Calculated properties

compound, symmetry, system, lab value, method, remark, result
CaZn11, I41/amd, -, "a = 10.699, c = 6.83 Å (quoted from Pearson's crystal database)", r2SCAN meta-GGA, -, cell parameter a 10.510 angstrom; c 6.725 angstrom
amorphous InGaZnO4 (cooled at 270 K/ps), -, "Zn atom (with a share of the trapped electrons; neighbours O at 1.96, 2.10 and 2.49 Å; nearest metal Ga at 2.60 Å; 2.11 Å from the defect) at an O vacancy holding one H (charge -1; as H on metal; the missing O was bonded to 2 In and 2 Zn; nearest metals Zn at 1.8 Å, In at 2.1 Å, Zn at 2.1 Å, In at 2.4 Å and Ga at 3.3 Å)", -, r2SCAN meta-GGA, "a learned potential made the glass; it may ionize in a larger cell; metals trap two of the electrons, and in HSE06 such forms are almost never as stable as charge +1", change in s-orbital occupation in the atomic sphere relative to the same atom in the defect-free structure 0.12